Simulation summary

B5 Cd1 K3 O10 (space group P21/c, No. 14) was studied in r²SCAN, where its volume per atom equals 14 A^3/atom. Measurements on it find a volume of 13.75 Å³/atom (296 K, diffraction).
Within MS2, LiNO3 (space group R-3c) is found to have a volume per atom of 10 A^3/atom.
double perovskite cesium sodium iron chloride was studied in MS2 (remark: without LO-TO splitting), where its maximum zone-center phonon frequency (no LO-TO splitting) equals 284 cm^-1. In experiments on it, the highest zone-centre phonon is 299.7 cm⁻¹ (single crystal, 110 K, polarised Raman scattering).
Within DD-RSH-CAM with spin-orbit coupling, Bi2 Cd1 S4 (space group C2/m, No. 12) (on the r2SCAN+rVV10 structure) is found to have a calculated Eg of 1.6 eV.